{"formula": "Sc2AsSe", "sg": "#59", "xc": "LDA", "atomic volume [A^3/atom]": 19.1}
{"formula": "K3Bi3Te2SSe3", "sg": "#8", "xc": "r²SCAN+rVV10", "atomic volume [A^3/atom]": 31.5}
{"formula": "Cu", "case": "uniaxial [001] strain of +1%", "xc": "GGA-PBEsol", "atomic volume [A^3/atom]": 11.3, "observed": "unstrained Cu (Fm-3m): volume 11.58 Å³/atom (diffraction)"}
{"formula": "ordered Cd0.8Zn0.2Se0.4Te0.6", "sg": "#160", "xc": "PET-MAD-S 1.6+D3(BJ) (machine-learned potential)", "atomic volume [A^3/atom]": 30.7}
{"formula": "ZrTiPd", "sg": "#129", "xc": "r²SCAN", "atomic volume [A^3/atom]": 18.0}
{"formula": "ordered Mg0.25Hg0.75S0.5Se0.5", "sg": "#42", "xc": "LDA", "atomic volume [A^3/atom]": 25.8}
{"formula": "RbCl", "sg": "#194", "xc": "r²SCAN", "atomic volume [A^3/atom]": 36.1, "observed": "RbCl (Fm-3m): volume 35.63 Å³/atom (diffraction)"}
{"formula": "ordered PbGe0.4Si0.6", "sg": "#160", "xc": "r²SCAN", "atomic volume [A^3/atom]": 28.8}
{"formula": "Nb8In", "sg": "#69", "xc": "GGA-PBEsol", "atomic volume [A^3/atom]": 17.9}
{"formula": "La4O", "sg": "#221", "xc": "GGA-PBEsol", "atomic volume [A^3/atom]": 26.5}
{"formula": "ordered FeAl0.5Ga1.5O4", "sg": "#166", "xc": "r²SCAN", "remark": "not the ground state", "atomic volume [A^3/atom]": 10.3}
{"formula": "Ag3AsSe4", "sg": "#215", "case": "(111) in-plane biaxial strain of -0.8%", "xc": "HSE", "atomic volume [A^3/atom]": 26.4}
{"formula": "Mg2CaI6", "sg": "C2/m", "xc": "HSE06+D3", "atomic volume [A^3/atom]": 37.8}
{"formula": "NaBC", "sg": "#194", "case": "(0001) in-plane biaxial strain of -1.5%", "xc": "r²SCAN+D3(BJ)-ATM", "atomic volume [A^3/atom]": 9.1}
{"formula": "PbCdSnS3", "sg": "#156", "case": "(0001) in-plane biaxial strain of +1.5%", "xc": "HISS", "atomic volume [A^3/atom]": 23.9}
{"formula": "ordered CaAuP0.5Sb0.5", "sg": "#156", "xc": "SevenNet-l3i5 (machine-learned potential)", "atomic volume [A^3/atom]": 23.7}
{"formula": "orthorhombic SiS2", "xc": "r²SCAN+D3(BJ)", "atomic volume [A^3/atom]": 24.3, "observed": "volume 24.65 Å³/atom (diffraction)"}
{"formula": "D019 MoIr3", "xc": "MACE-MPA-0 (machine-learned potential)", "atomic volume [A^3/atom]": 14.5, "observed": "volume 14.29 Å³/atom (diffraction)"}
{"formula": "MgCdZnS3", "sg": "#8", "xc": "HISS", "atomic volume [A^3/atom]": 22.3}
{"formula": "Ga2B2P3Sb", "sg": "#160", "xc": "LDA", "atomic volume [A^3/atom]": 17.0}
{"formula": "Ag2CuAl", "sg": "#10", "xc": "LDA", "atomic volume [A^3/atom]": 14.6}
{"formula": "LaCo2BGe", "sg": "#107", "xc": "SOGGA", "atomic volume [A^3/atom]": 14.6}
{"formula": "stishovite (SiO2)", "sg": "P42/mnm", "xc": "PET-OMAD-S+D3(BJ) (machine-learned potential)", "atomic volume [A^3/atom]": 7.8, "observed": "volume 7.75 Å³/atom (diffraction)"}
{"formula": "W8AlB3", "sg": "#89", "xc": "PET-OMat-S (machine-learned potential)", "atomic volume [A^3/atom]": 13.2}